Simulation summary

wurtzite CdTe, +2% isotropic strain within the (11-20) plane by r2SCANh+SOC => volume 35.8 Å³/atom; vs lab value: unstrained CdTe (F-43m): volume = 34.01 Å³/atom (diffraction)
LiYAuGa (space group F-43m, No. 216) by MACE-MPA-0 (machine-learned potential) => volume 18.7 Å³/atom